First-principles data

## I2La, 2D sheet
GGA-PBEsol results
lattice parameter a: 3.877 Å
average distance from each atom to its closest neighbor: 3.317 Å
thickness d from the bottommost to the topmost atom: 3.735 Å

## orthorhombic tridymite (O2Si) in C2221, #20, (001) biaxial strain, ε = +1%
non-SCC DFTB (tight binding) results
volume per atom: 14.2 Å³ per atom
experiment: unstrained O2Si (C2221): volume = 15.08 Å³/atom (diffraction)

## PbBe2Ge2 in P4/nmm, +4.5% uniaxial strain along [100], other dimensions held
GGA-PBEsol results
strain energy Es: 9.900 meV per atom
σ_uniaxial (tensile > 0): 3.820 GPa

## Co in Fm-3m, #225, uniaxial strain ∥ [110]: -1%
GGA-PBEsol results
net magnetization: 1.61 μ_B/atom
experiment: unstrained Co (fcc, Fm-3m): saturation moment per atom = 1.74 μB (saturation magnetization)

## ordered GeSe0.5Te0.5 in R-3m, #166, pressurized to 1.5 GPa
B3LYP results
calculated band-gap energy: 1.03 eV

## ordered Mg0.4Hg0.6Se0.2Te0.8 in Imm2, #44
r²SCAN results
effective mass of electrons: 0.07 m_e

## Co2Mn in P-3m1, #164
DFT-LDA results
formation enthalpy: -0.02 eV atom⁻¹

## cubic O3SrV, ferromagnetic
GGA-PBE results
remark: doubtful
largest on-site spin moment: 0.254 μ_B

## AlBGa2N4 in Pm, #6
GGA-PBEsol results
directionally averaged hole effective mass (harmonic mean): 0.609 m_e

## ordered BaZr0.5Ti0.5O3 in Amm2, #38, sheared by +3.38% between the [010] and [100] axes
DFT-LDA results
strain energy Es: 4.907 meV per atom
shear component of the stress tensor: 3.426 GPa

## rock-salt ClK in Fm-3m, #225, (001) plane strained biaxially by -3.6%, remaining dimensions unchanged
GGA-PBEsol results
strain energy Es: 13.52 meV per atom
⟨σ∥⟩ (tension positive): -2.271 GPa

## Br2Pb in P42/mnm, #136, (001) biaxial strain, ε = -1%
GGA-PBE results
effective mass of electrons: 0.48 m_e